Task: estimate the DFT-r2SCAN result for NiSn4 (Ccce, No. 68).
Answer: elastic shear modulus 27.3 GPa, E 71.2 GPa, Poisson's ratio ν 0.30, ρ 7.76 g/cm³, hydrostatic bulk modulus 58.2 GPa and Ranganathan–Ostoja-Starzewski anisotropy index 0.45

Task: estimate the r2SCAN+U result for CoPtTeO6 (P42nm, No. 102).
Answer: elastic shear modulus 87.9 GPa, E 232 GPa, Poisson's ratio ν 0.32, ρ 8.05 g/cm³, hydrostatic bulk modulus 208 GPa and Ranganathan–Ostoja-Starzewski anisotropy index 3.0

Q: What does DFT-r2SCAN give for FePt2Al4 (R-3m)?
A: The elastic shear modulus is 71.4 GPa, the E is 186 GPa, the Poisson's ratio ν is 0.30, the ρ is 8.79 g/cm³, the hydrostatic bulk modulus is 155 GPa and the Ranganathan–Ostoja-Starzewski anisotropy index is 0.08.

Q: What does r2SCAN+rVV10 give for InBi (F-43m)?
A: The elastic shear modulus is 16.4 GPa, the E is 42.9 GPa, the Poisson's ratio ν is 0.31, the ρ is 7.11 g/cm³, the hydrostatic bulk modulus is 38.3 GPa and the Ranganathan–Ostoja-Starzewski anisotropy index is 0.74.

Task: estimate the DFT-r2SCAN result for NdIrP (I41md, No. 109).
Answer: elastic shear modulus 48.9 GPa, E 132 GPa, Poisson's ratio ν 0.35, ρ 10.2 g/cm³, hydrostatic bulk modulus 146 GPa and Ranganathan–Ostoja-Starzewski anisotropy index 0.13

Q: What does DFT-r2SCAN give for TaCoGe (F-43m)?
A: The elastic shear modulus is 115 GPa, the E is 291 GPa, the Poisson's ratio ν is 0.26, the ρ is 11.4 g/cm³, the hydrostatic bulk modulus is 206 GPa and the Ranganathan–Ostoja-Starzewski anisotropy index is 0.01.

Measurements on CrTh2N3 (Immm) find a density of 10.623 g/cm³ (U2CrN3 type, X-ray density).
Task: estimate the DFT-r2SCAN result for CrTh2N3 (Immm).
Answer: elastic shear modulus 115 GPa, E 290 GPa, Poisson's ratio ν 0.26, ρ 10.5 g/cm³, hydrostatic bulk modulus 196 GPa and Ranganathan–Ostoja-Starzewski anisotropy index 0.17

Task: estimate the DFT-r2SCAN result for SrMg2Zn2Sn2 (R-3m, No. 166).
Answer: elastic shear modulus 23.1 GPa, E 59.0 GPa, Poisson's ratio ν 0.27, ρ 5.05 g/cm³, hydrostatic bulk modulus 43.4 GPa and Ranganathan–Ostoja-Starzewski anisotropy index 1.7

Q: What does DFT-r2SCAN give for RhPt5 (P4/mmm, No. 123)?
A: The elastic shear modulus is 75.7 GPa, the E is 207 GPa, the Poisson's ratio ν is 0.37, the ρ is 19.8 g/cm³, the hydrostatic bulk modulus is 262 GPa and the Ranganathan–Ostoja-Starzewski anisotropy index is 0.28.

Q: What does DFT-r2SCAN give for CaScAlSiO6 (C2, No. 5)?
A: The elastic shear modulus is 67.2 GPa, the E is 169 GPa, the Poisson's ratio ν is 0.26, the ρ is 3.35 g/cm³, the hydrostatic bulk modulus is 112 GPa and the Ranganathan–Ostoja-Starzewski anisotropy index is 0.61.

Q: What does DFT-r2SCAN give for NaPr2OsO6 (P21/c)?
A: The elastic shear modulus is 58.6 GPa, the E is 152 GPa, the Poisson's ratio ν is 0.29, the ρ is 7.42 g/cm³, the hydrostatic bulk modulus is 123 GPa and the Ranganathan–Ostoja-Starzewski anisotropy index is 0.22.

Q: What does r2SCAN+U give for Sr3AgFe2O8 (Pmm2, No. 25)?
A: The elastic shear modulus is 63.5 GPa, the E is 164 GPa, the Poisson's ratio ν is 0.30, the ρ is 5.66 g/cm³, the hydrostatic bulk modulus is 132 GPa and the Ranganathan–Ostoja-Starzewski anisotropy index is 0.70.

Task: estimate the r2SCAN+U result for NiCr(PO4)2 (P21/m, No. 11).
Answer: elastic shear modulus 58.4 GPa, E 131 GPa, Poisson's ratio ν 0.12, ρ 3.79 g/cm³, hydrostatic bulk modulus 56.2 GPa and Ranganathan–Ostoja-Starzewski anisotropy index 0.24

Task: estimate the DFT-r2SCAN result for Ni2Pd13 (P-1, No. 2).
Answer: elastic shear modulus 57.7 GPa, E 156 GPa, Poisson's ratio ν 0.36, ρ 11.4 g/cm³, hydrostatic bulk modulus 181 GPa and Ranganathan–Ostoja-Starzewski anisotropy index 0.87

Task: estimate the DFT-r2SCAN result for Sc3PdZn8 (R3m, No. 160).
Answer: elastic shear modulus 57.7 GPa, E 145 GPa, Poisson's ratio ν 0.26, ρ 6.72 g/cm³, hydrostatic bulk modulus 99.4 GPa and Ranganathan–Ostoja-Starzewski anisotropy index 0.03

Task: estimate the DFT-r2SCAN result for Ti2IrAu (P4/mmm).
Answer: elastic shear modulus 66.9 GPa, E 179 GPa, Poisson's ratio ν 0.34, ρ 12.7 g/cm³, hydrostatic bulk modulus 186 GPa and Ranganathan–Ostoja-Starzewski anisotropy index 0.82

Task: estimate the DFT-r2SCAN result for La2MgCoAl (P4/mmm, No. 123).
Answer: elastic shear modulus 22.9 GPa, E 59.7 GPa, Poisson's ratio ν 0.30, ρ 4.85 g/cm³, hydrostatic bulk modulus 50.1 GPa and Ranganathan–Ostoja-Starzewski anisotropy index 0.91

In experiments on Lu2O3 (Ia-3), the Young's modulus is 204 GPa, the Poisson's ratio is 0.287 (293 K) and the bulk modulus is 161 GPa (powder, sonic resonance). In experiments on Lu2O3 (Mn2O3 type, Ia-3), the shear modulus is 69.31 GPa (polycrystal, 293 K, 96% dense, resonance). In experiments on Lu2O3 (cubic, Ia-3), the density is 9.41 g/cm³ (298 K).
Task: estimate the DFT-r2SCAN result for Lu2O3 (R-3c, No. 167).
Answer: elastic shear modulus 76.0 GPa, E 198 GPa, Poisson's ratio ν 0.30, ρ 9.72 g/cm³, hydrostatic bulk modulus 162 GPa and Ranganathan–Ostoja-Starzewski anisotropy index 0.15

Q: What does DFT-r2SCAN give for Ca3PdCu (P21/m, No. 11)?
A: The elastic shear modulus is 14.5 GPa, the E is 38.6 GPa, the Poisson's ratio ν is 0.33, the ρ is 3.71 g/cm³, the hydrostatic bulk modulus is 36.1 GPa and the Ranganathan–Ostoja-Starzewski anisotropy index is 1.7.

Q: What does r2SCAN+U give for BaCeI4 (C2/c, No. 15)?
A: The elastic shear modulus is 11.1 GPa, the E is 28.1 GPa, the Poisson's ratio ν is 0.27, the ρ is 5.13 g/cm³, the hydrostatic bulk modulus is 19.8 GPa and the Ranganathan–Ostoja-Starzewski anisotropy index is 0.96.

Task: estimate the r2SCAN+rVV10 result for C18H16Cl2N2O10 (P-1, No. 2).
Answer: elastic shear modulus 6.2 GPa, E 16.2 GPa, Poisson's ratio ν 0.30, ρ 1.72 g/cm³, hydrostatic bulk modulus 12.7 GPa and Ranganathan–Ostoja-Starzewski anisotropy index 4.4

Q: What does DFT-r2SCAN give for Y2NiIrZn (Imm2)?
A: The elastic shear modulus is 35.3 GPa, the E is 95.8 GPa, the Poisson's ratio ν is 0.36, the ρ is 8.56 g/cm³, the hydrostatic bulk modulus is 111 GPa and the Ranganathan–Ostoja-Starzewski anisotropy index is 0.69.

Q: What does r2SCAN+rVV10 give for BaAg2GeTeS3 (P1)?
A: The elastic shear modulus is 15.2 GPa, the E is 39.9 GPa, the Poisson's ratio ν is 0.31, the ρ is 5.31 g/cm³, the hydrostatic bulk modulus is 31.6 GPa and the Ranganathan–Ostoja-Starzewski anisotropy index is 1.1.

Task: estimate the DFT-r2SCAN result for Pd7Al (Fm-3m, No. 225).
Answer: elastic shear modulus 50.4 GPa, E 139 GPa, Poisson's ratio ν 0.38, ρ 10.9 g/cm³, hydrostatic bulk modulus 186 GPa and Ranganathan–Ostoja-Starzewski anisotropy index 1.3

Q: What does r2SCAN+rVV10 give for BaSrCa2S4 (Imma, No. 74)?
A: The elastic shear modulus is 35.4 GPa, the E is 87.5 GPa, the Poisson's ratio ν is 0.24, the ρ is 3.42 g/cm³, the hydrostatic bulk modulus is 55.7 GPa and the Ranganathan–Ostoja-Starzewski anisotropy index is 0.51.

Q: What does DFT-r2SCAN give for Ta2CoNiIr2Zn2 (P-4m2, No. 115)?
A: The elastic shear modulus is 60.0 GPa, the E is 166 GPa, the Poisson's ratio ν is 0.38, the ρ is 14.6 g/cm³, the hydrostatic bulk modulus is 232 GPa and the Ranganathan–Ostoja-Starzewski anisotropy index is 4.4.

Q: What does DFT-r2SCAN give for NbRuRhPd (Pmmm)?
A: The elastic shear modulus is 140 GPa, the E is 357 GPa, the Poisson's ratio ν is 0.27, the ρ is 11.4 g/cm³, the hydrostatic bulk modulus is 261 GPa and the Ranganathan–Ostoja-Starzewski anisotropy index is 0.50.

Task: estimate the DFT-r2SCAN result for ZrCoNiSn (F-43m).
Answer: elastic shear modulus 69.3 GPa, E 180 GPa, Poisson's ratio ν 0.30, ρ 8.75 g/cm³, hydrostatic bulk modulus 151 GPa and Ranganathan–Ostoja-Starzewski anisotropy index 0.33

Task: estimate the r2SCAN+rVV10 result for Tl2PuO2Cl4 (C2/m, No. 12).
Answer: elastic shear modulus 7.8 GPa, E 21.1 GPa, Poisson's ratio ν 0.35, ρ 6.20 g/cm³, hydrostatic bulk modulus 21.4 GPa and Ranganathan–Ostoja-Starzewski anisotropy index 1.7

Q: What does DFT-r2SCAN give for Zr8C5N3 (R-3m)?
A: The elastic shear modulus is 182 GPa, the E is 436 GPa, the Poisson's ratio ν is 0.20, the ρ is 6.80 g/cm³, the hydrostatic bulk modulus is 244 GPa and the Ranganathan–Ostoja-Starzewski anisotropy index is 0.01.

Q: What does DFT-r2SCAN give for Pt6GaSn (P4/mmm, No. 123)?
A: The elastic shear modulus is 75.1 GPa, the E is 203 GPa, the Poisson's ratio ν is 0.35, the ρ is 18.1 g/cm³, the hydrostatic bulk modulus is 230 GPa and the Ranganathan–Ostoja-Starzewski anisotropy index is 0.09.

Task: estimate the r2SCAN+rVV10 result for Ba8Rh3Se (R-3m, No. 166).
Answer: elastic shear modulus 6.7 GPa, E 17.3 GPa, Poisson's ratio ν 0.28, ρ 4.73 g/cm³, hydrostatic bulk modulus 11.2 GPa and Ranganathan–Ostoja-Starzewski anisotropy index 1.7